First-principles data

## SrRh4As3 [P4/mmm]
DFT (r2SCAN) results
bulk modulus: 108 GPa

## NaNbO<sub>2</sub> [P6<sub>3</sub>/mmc, hexagonal]
r²SCAN+rVV10 results
density: 5.69 g/cm³
energy above competing phases: -101 meV/atom
cohesive energy: 5.92 eV/atom

## hexagonal MnPtGa [P63/mmc]
DFT (r2SCAN) results
density: 11.74 g/cm³
energy above competing phases: -40 meV/atom
cohesive energy: 4.57 eV/atom
states at Fermi level: 0.30 per eV per atom

## FePO4 [Cmcm]
r²SCAN+rVV10 results
volume: 11 Å³ per atom
measured: FePO4 (P3121): volume = 13.66 Å³/atom (293 K, diffraction)

## Fe<sub>2</sub>NiPd [P4/mmm, tetragonal]
DFT (PBE) results
formation energy: 0.0 eV per atom

## NaLi4Ba [F-43m]
DFT (r2SCAN) results
volume: 31 Å³ per atom

## NaAg(CN)<sub>2</sub> [C2/m, monoclinic]
DFT (r2SCAN) results
formation energy: 0.0 eV per atom

## RbZnIn<sub>2</sub>P<sub>3</sub> [Ama2, orthorhombic]
hybrid DFT (HSE06) results
calculated least direct gap: 1.19 eV